First-principles data

GGA-PBEsol run on Y6BS5 (C2/m), neutral S vacancy (site 1 of 3), 36-atom cell finished: density of states within about 0.4 eV of the Fermi level = 0.328 states/eV per atom
HISS run on BiGaO3 (Pmc21), (010) facet, film 17.6 angstroms in thickness finished: computed smallest direct gap = 3.359 eV
r²SCAN+rVV10 run on TiNi3Si8 (R-3m) finished: density of states within about 0.4 eV of the Fermi level = 0.351 states/eV per atom
r²SCAN-L run on PbSn5Se6 (C2/m), neutral Ar interstitial, 36-atom cell, from the pure elements (remark: doubtful: it includes the strain energy of another functional's geometry) finished: defect formation energy = 2.56 eV
rev-vdW-DF2 run on Nb5WMo4 (P4/mmm), (101) surface, 6.3 Å film (remark: doubtful) finished: density of states within about 0.2 eV of the Fermi level = 0.982 states/eV per atom
HISS run on NaAuSe2 (P21/c), (010) facet, film 4.2 angstroms in thickness finished: ionization energy = 5.71 eV
GGA-PBEsol run on ScCo2Ga3 (Cmcm) finished: volume = 14.3 Å³/atom
GGA-PBEsol run on Hf2Ir2CoNiAlGa (I212121) finished: computed band gap = 0.00 eV
PBEsol+DMFT run on τ-Co23B6 finished: largest lasting moment of a d shell in the paramagnet = 1.154 μB, largest instantaneous moment of a d shell = 1.753 μB
r²SCAN run on LaRhPdGa2 (P4/nmm) finished: volume = 19.2 Å³/atom
GGA-PBEsol run on LiCO2 (P21/c), neutral oxygen vacancy (VO) (site 2 of 2), 32-atom host supercell, chemical potentials taken from the elemental phases finished: defect formation energy = 5.40 eV
HISS run on K2Pb2AsSb (P3m1), (11-20) facet, film 4.4 angstroms in thickness finished: ionization energy = 2.86 eV
r²SCAN+D3(BJ) run on SrMgGa4 (P-6m2), (11-20) facet, film 6.6 angstroms in thickness finished: work function = 3.38 eV
r²SCAN run on NbPtSi (Pnma) finished: lattice constant a = 6.464 Å, lattice constant b = 3.819 Å, lattice constant c = 7.385 Å; vs measured: a = 6.411, b = 3.817, c = 7.356 Å (diffraction, on the paper's own axes)
r²SCAN+SOC run on TiNbMo6 (Amm2), neutral Ti-on-Mo antisite (site 1 of 4), 32-atom cell, from the pure elements (remark: doubtful: it includes the strain energy of another functional's geometry) finished: defect formation energy = 0.02 eV
r²SCAN+D3(BJ) run on CsTiTe2 (C2/c), (001) facet, film 5.9 angstroms in thickness finished: largest spin moment on one atom = 0.945 μB
GGA-PBEsol run on TiMoAl4 (I-4m2) (remark: doubtful: it relaxed to a cell whose proportions differ from the given one's by over 8%) finished: density of states within about 0.4 eV of the Fermi level = 0.638 states/eV per atom
r²SCAN run on TiNb2Ge6 (C222) finished: volume = 16.0 Å³/atom
GGA-PBEsol run on HgAsP (R3m), (11-20) facet, film 3.5 angstroms in thickness finished: density of states within about 0.2 eV of the Fermi level = 0.413 states/eV per atom
r²SCAN+rVV10 run on Mg6SnO8 (Fm-3m), Cu substituting for Mg, 1 in 24 finished: net spin moment of the cell = 1 μB, largest spin moment on one atom = 0.694 μB
DFT-LDA run on GaAl2As3 (Cmc21), (100) facet, film 12.0 angstroms in thickness finished: computed smallest direct gap = 1.624 eV
GGA-PBEsol run on Ni7Al (Fm-3m), zinc atom occupying an aluminum lattice site (ZnAl), 1 out of 4 finished: substitution energy = 1.10 eV
r²SCAN+SOC run on La4Rh3 (I-43d), neutral interstitial rhodium (Rh_i), 28-atom simulation cell, Rh-rich chemical potentials (remark: doubtful: it includes the strain energy of another functional's geometry) finished: defect formation energy = 0.11 eV
r²SCAN+D3(BJ) run on Li6PO5Cl (F-43m), neutral Li vacancy, 52-atom cell finished: computed widest gap near the Fermi level = 5.825 eV, computed gap between filled and empty levels = 0.535 eV
PET-OMAD-S (machine-learned potential) run on Ta3V2C5 (I4/mmm) finished: bulk modulus = 295 GPa
GGA-PBEsol run on Au4GeBi2 (P21/m) finished: energy of formation = 0.02 eV/atom
TASK run on Cs2TlVSe4 (I-42m), Cd substituting for Tl, 1 in 4 finished: net spin moment of the cell = 1 μB, largest spin moment on one atom = 0.866 μB
rVV10 run on Sn3Ge5Se5Te3 (Pm), neutral germanium vacancy (VGe) (site 1 of 5), 32-atom host supercell, chemical potentials taken from the elemental phases (remark: doubtful: the cells may differ in a second way, such as a distortion that only some of them made, so their differences needn't come from the stated change) finished: defect formation energy = 1.02 eV
HSE run on CaCu3S3 (R-3), neutral sulfur vacancy (VS), supercell of 28 atoms finished: density of states within about 0.4 eV of the Fermi level = 0.339 states/eV per atom
PET-OMAD-S (machine-learned potential) run on TiCuB (Cmcm), (001) facet, film 4.5 angstroms in thickness finished: surface energy = 2.92 J/m2
HSE run on Ca3HfZr2N6 (C2/m) finished: volume = 13.1 Å³/atom
r²SCAN+D3(BJ) run on CaBiBS4 (C2/m), sheet, 2-layer slab (remark: doubtful) finished: mean electron mass = 0.40 m_e